We ran DFT-PBEsol on YMoSbO₆ (Pca2₁) and found that its atomic volume is 13.4 Å³ per atom.

We ran r2SCAN+rVV10 on Be₂AlTe₂Cl₃ (C2) and found that its atomic volume is 25.1 Å³ per atom.

We ran DFT (r2SCAN) on Mg₂RuAl (F-43m) and found that its atomic volume is 15.7 Å³ per atom.

We ran DFT (r2SCAN) on Ba2Au2GeSi (P-6m2) and found that its atomic volume is 27.7 Å³ per atom.

We ran optB86b-vdW on 3R-GaSe and found that its atomic volume is 24.9 Å³ per atom. Experimentally, GaSe (P63/mmc) has a volume of 24.24 Å³/atom (diffraction).

We ran r2SCAN+rVV10 on KZnBi (P6₃/mmc) and found that its atomic volume is 32.6 Å³ per atom.

We ran DFT (r2SCAN) on ScMo₂B₆ (R-3m) and found that its atomic volume is 9.3 Å³ per atom.

We ran DFT (r2SCAN) on SrIrGe3 (I4mm) and found that its atomic volume is 20.4 Å³ per atom.